Formula  Symmetry  System  lab value  Method  Remark  Result
Si2CGe  #5  (100)-oriented surface, t_film = 6.9 Å  -  LDA  -  calculated band gap 0.4 eV
RuNi2Cu2  #166  (11-20)-oriented surface, t_film = 8.9 Å  -  PBEsol  -  density of states within about 0.2 eV of the Fermi level 1.174 states/eV per atom
BaZrO3  I4/mcm  Si substituting for O (4-fold site), 1 in 24  undoped BaZrO3 (cubic perovskite, Pm-3m): band gap 5.3 eV  revM11  doubtful  calculated widest gap near the Fermi level 6.820 eV
Au2Cu2Sn3Bi  #156  (11-20)-oriented surface, t_film = 4.3 Å  -  HSE06  -  calculated band gap 0.0 eV
Sc5AsSe4  #71  neutral vacancy on the Se sublattice (site 1 of 2), 30-atom cell, μ_i = μ_i(pure element)  -  PET-OMat-S (machine-learned potential)  -  formation energy 3.6 eV
Ba3SrCa2  P4/mmm  (110) surface, 9.9 Å film  -  r2SCAN  doubtful: the cells may differ in a second way, such as a distortion that only some of them made, so their differences needn't come from the stated change  distance between the film's outermost nuclei 6.793 Å; shortest distance between two atoms 3.956 Å
Ni2SeS3  #164  sheet, thickness of 2 layers  -  HISS  -  density of states within about 0.2 eV of the Fermi level 0.271 states/eV per atom
Ba4TeI4  #12  (110)-oriented surface, t_film = 9.2 Å  -  BLYP  doubtful: it includes the strain energy of another functional's geometry  surface energy 0.2 J/m2
Al2SiTe  #122  (110)-oriented surface, t_film = 14.7 Å  -  HISS  -  electron affinity 4.3 eV
wurtz-stannite Ag2CdSiS4  -  -  band gap 2.56 eV (powder, diffuse reflectance)  B3PW91  -  calculated widest gap near the Fermi level 2.534 eV; calculated gap between filled and empty levels 2.534 eV
KCrSeTe  #160  (11-20)-oriented surface, t_film = 3.9 Å  -  HISS  -  largest spin moment on one atom 3.409 μB
Mg2Cu3Ga  #194  -  -  SevenNet-l3i5 (machine-learned potential)  -  elastic constant C44 23.52 GPa; Poisson's ratio (Hill average) 0.362; longitudinal speed of sound in a polycrystal 4.763 km/s; transverse speed of sound in a polycrystal 2.216 km/s; elastic Debye temperature 301.5 K
Mo3VTe2Se6  #6  -  -  r²SCAN+D3(BJ)  -  mean distance from Te to its 3 nearest neighbours 2.704 Å
CeLaO2  #166  substitutional Y impurity at the La site, 1-in-7 replacement  -  r2SCAN  -  lattice constant a 3.558 Å; lattice constant c 17.41 Å; mean distance from the doped site to its 6 nearest neighbours 2.378 Å; change in volume per atom -1.425 %
NbCu2Zn3  #123  -  -  HSE06  -  density of states within about 0.2 eV of the Fermi level 0.300 states/eV per atom
Sc3NiAu2  #123  substitutional Cu impurity at the Ni site, 1-in-4 replacement  -  PET-OMat-S (machine-learned potential)  -  substitution energy 0.4 eV
WMnPd14  P4/mmm  neutral Pd vacancy (site 3 of 5), 32-atom cell  -  r2SCAN  -  mean outward shift of the defect site's first shell of neighbours -0.024 Å; largest shift of a host atom 0.049 Å
rock-salt stannous selenide  #225  substitutional Cu impurity at the Sn site, 1-in-16 replacement  -  optB86b-vdW  doubtful: it includes the strain energy of another functional's geometry  substitution energy 1.3 eV
D024 TiPd3  -  substitutional Cr impurity at the Ti site (site 1 of 2), 1-in-12 replacement  -  PBEsol  -  substitution energy 2.4 eV
KRuTeO6  P312  (11-20) surface, 10.4 Å film  -  PBEsol  not the ground state; doubtful: the run may have ended in a false, metastable or unconverged electronic or spin state  work function 5.5 eV
GdCu2  #227  -  -  PBEsol+SOC  -  calculated band gap 0.0 eV
UCo3  #12  substitutional Rh impurity at the Co site (site 1 of 3), 1-in-27 replacement  -  r²SCAN+rVV10  -  substitution energy -0.3 eV
Sr3HfV2O9  #164  substitutional Bi impurity at the vanadium site, 1-in-4 replacement  -  BLYP  doubtful: it includes the strain energy of another functional's geometry  substitution energy 5.8 eV
Zr3V2C5  #166  -  -  WC  -  density of states within about 0.4 eV of the Fermi level 0.391 states/eV per atom
CsK2ScP2O8  P-3m1  neutral P vacancy, 28-atom cell  -  r2SCAN  doubtful: the cell's symmetry or starting geometry may have kept it from a lower structure  mean outward shift of the defect site's first shell of neighbours -0.064 Å; largest shift of a host atom 0.777 Å
Zr6InAl  #200  substitutional Ge impurity at the Al site, 1-in-4 replacement  -  HSE06  -  density of states within about 0.4 eV of the Fermi level 0.911 states/eV per atom
YScO3  Pnma  -  -  HSE06  -  formation energy -3.7 eV/atom
scheelite-type lutetium(III) phosphate  -  substitutional In impurity at the Lu site, 1-in-4 replacement  undoped LuPO4 (I41/amd): optical gap 8.6 eV (host exciton creation energy)  MS1  -  calculated widest gap near the Fermi level 3.985 eV; calculated gap between filled and empty levels 3.985 eV
AgZnGaS3  #1  -  -  HSEsol  -  median energy of the optical transitions 6.994 eV
Ti2WCo3Ge3  #38  (010)-oriented surface, t_film = 5.2 Å  -  PBEsol  -  density of states within about 0.2 eV of the Fermi level 1.093 states/eV per atom; spin polarisation near the Fermi level -25.08 %; largest spin moment on one atom 0.721 μB
Cd4SeSTe2  #82  -  -  HSE06  -  shear modulus (Hill average) 16.00 GPa; Young's modulus (Hill average) 43.08 GPa; energy of mixing from Cd2SeTe and Cd2STe in the I-42d structure 0.874 meV/atom; Poisson's ratio (Hill average) 0.346; longitudinal speed of sound in a polycrystal 3.530 km/s; transverse speed of sound in a polycrystal 1.712 km/s
Y3WO7  C2221  S substituting for O (site 2 of 5), 1 in 28  -  HSE06  doubtful: it includes the strain energy of another functional's geometry  substitution energy 3.5 eV